Computed values

Within DFT-r2SCAN, TiW (#11) is found to have an electronic DOS in a window of about ±0.2 eV centered on the Fermi energy of 1.093 states/eV per atom and an average v_F of 3.471 10⁵ m/s.

ordered Sc0.5Ga0.5N (#156) was studied in RPBE (remark: doubtful: it includes the strain energy of another functional's geometry), where its total energy with respect to the P-3m1-ordered phase equals 2.962 meV/atom.

Experiment gives Ni0.5Pt0.5 (alloy, Fm-3m) an ordered moment of 0.28 μB (for Ni, magnetic diffuse neutron scattering). CuAu-type NiPt was studied in DFT-r2SCAN, where its electronic DOS in a window of about ±0.2 eV centered on the Fermi energy equals 1.083 states/eV per atom, its average v_F equals 4.114 10⁵ m/s, its near-E_F spin polarization equals -64.93 % and its maximum local spin moment equals 0.881 μ_B.

Within DFT-PBE, Al2TaNbO8 (Cm) (+2.4% biaxial strain in the (010) plane, other dimensions held) is found to have an average nearest-neighbor distance of 1.897 Å, a d_min(O–first shell) of 1.798 Å and a longest center-to-vertex distance in the O coordination polyhedron of 2.245 Å.

ordered Sn0.75Si0.25O2 (#12) (+1% biaxial strain in the (001) plane, other dimensions held) was studied in DFT-r2SCAN, where its average nearest-neighbor distance equals 1.912 Å, its d_min(Sn–first shell) equals 2.011 Å and its longest center-to-vertex distance in the Sn coordination polyhedron equals 2.114 Å.

Within optB86b-vdW, W2C (P-31m) (-2.25% biaxial strain in the (0001) plane) is found to have a cell volume per atom of 12.3 Å3/atom.

Li3Bi (P63/mmc) was studied in PBEsol+D3(BJ), where its lowest zone-centre optic mode frequency (negative when imaginary) equals 39.60 cm⁻¹.

As measured, AlPO4 (phase not stated) has an optical gap of 8.1 eV. berlinite (AlPO4) (#152) was studied in HSE06@PBE, where its calculated electronic band gap equals 7.61 eV.

Within DFT-r2SCAN, LaYO3 (#12) is found to have a d_min(O–first shell) of 2.170 Å and a longest center-to-vertex distance in the O coordination polyhedron of 3.035 Å.

Within MACE-MPA-0 (machine-learned potential), Ta3W2Pt5 (P4/mmm) is found to have a G_H of 127.8 GPa, a VRH-averaged elastic modulus E of 334.5 GPa, an elastic stiffness c11 of 466.0 GPa, an elastic stiffness c12 of 197.7 GPa, an elastic stiffness c13 of 204.4 GPa and an elastic stiffness c33 of 481.7 GPa.

ScAlO3 (R3c) (at 2 GPa) was studied in DFT-PBEsol, where its lowest zone-centre optic mode frequency (negative when imaginary) equals 239.0 cm⁻¹.

TiNb (#221) was studied in PW91, where its calculated electronic band gap equals 0.00 eV.

WMoS2Te2 (#156) (+1.6% uniaxial strain along [1-100]) was studied in GW (G₀W₀@PBE), where its calculated electronic band gap equals 0.59 eV.

Experimentally, ZnS0.5Te0.5 (alloy) has a band gap of 2.36 eV. ordered ZnS0.5Te0.5 (#156) (P3m1 order with 25% unlike pairs) was studied in DFT (LDA), where its calculated electronic band gap equals 0.31 eV.

Within PET-OMat-S (machine-learned potential), Cs2SnCdI6 (#83) is found to have a lowest zone-centre optic mode frequency (negative when imaginary) of -46.40 cm⁻¹.

Fe2GaP (#4) (+4.5% biaxial strain in the (001) plane) was studied in PET-OMat-S (machine-learned potential), where its ΔE vs. the undeformed cell equals 29.55 meV/atom and its average in-plane normal stress (+ tensile, − compressive) equals 8.173 GPa.

Within PET-OMat-S (machine-learned potential), NiCuSnBi (Pmm2) is found to have a cell volume per atom of 19.5 Å3/atom.

Within SevenNet-0 (machine-learned potential), MgCuW2O8 (#3) is found to have a cell volume per atom of 11.4 Å3/atom.

Within DFT-PBEsol, TaCrP8 (#5) is found to have a d_min(P–first shell) of 2.181 Å and a longest center-to-vertex distance in the P coordination polyhedron of 2.472 Å.

Within MACE-MPA-0 (machine-learned potential), Nb2TiC3 (#71) is found to have a cell volume per atom of 11.0 Å3/atom.

ordered CuS0.5Se0.5 (#160) was studied in DFT-PBE (remark: without LO-TO splitting), where its highest optical phonon frequency at Γ equals 299 cm⁻¹.

Experiment gives Zn2SiO4 (willemite, R-3) a band gap of 5.4 eV. Within HSE06@PBE, Zn2SiO4-II is found to have a calculated electronic band gap of 4.46 eV.

Within DFT-PBEsol, CuO (P42/mmc) is found to have an electronic DOS in a window of about ±0.2 eV centered on the Fermi energy of 0.562 states/eV per atom and an average v_F of 2.944 10⁵ m/s.

Al2Ir (#140) (on the lattice of Al2Cu) was studied in WC, where its magnetization M equals 0.00 Bohr magnetons per atom.

Na2V2CrO7 (P-421m) was studied in PBE+U, where its magnetization M equals 0.33 Bohr magnetons per atom.

Within Stillinger-Weber (force field), CdHgZn2Se4 (P3m1) (P3m1 order with 20% unlike pairs) is found to have a cell volume per atom of 25.2 Å3/atom.

Within DFT (LDA), WNbCN (#123) (on the lattice of TiNbCN) is found to have an electronic DOS in a window of about ±0.2 eV centered on the Fermi energy of 0.523 states/eV per atom.

C (Fd-3m) (+2% biaxial strain in the (001) plane) was studied in PBE+D3(BJ), where its ΔE vs. the undeformed cell equals 15.60 meV/atom and its average in-plane normal stress (+ tensile, − compressive) equals 21.64 GPa.

Within PBE+U, Li3Fe3SbO8 (#12) is found to have a heat of formation of -1.92 eV atom⁻¹.

Within DFT-PBE, a free-standing 2D crystal of ordered NbSe1.5Te0.5 (+2% biaxial strain in its plane) (remark: doubtful) is found to have an E_vac − E_F of 5.46 eV.

Measurements on ScF3 (Pm-3m) find a volume of 16.15 Å³/atom (300 K, diffraction). ScF3 (P-3m1) was studied in PET-OMat-S+D3(BJ) (machine-learned potential), where its cell volume per atom equals 12.2 Å3/atom.

In the lab, NiMn (Pm-3m) shows a volume of 13.23 Å³/atom (diffraction). Within DFT-PBEsol, B2 NiMn (#221) is found to have a cell volume per atom of 11.8 Å3/atom.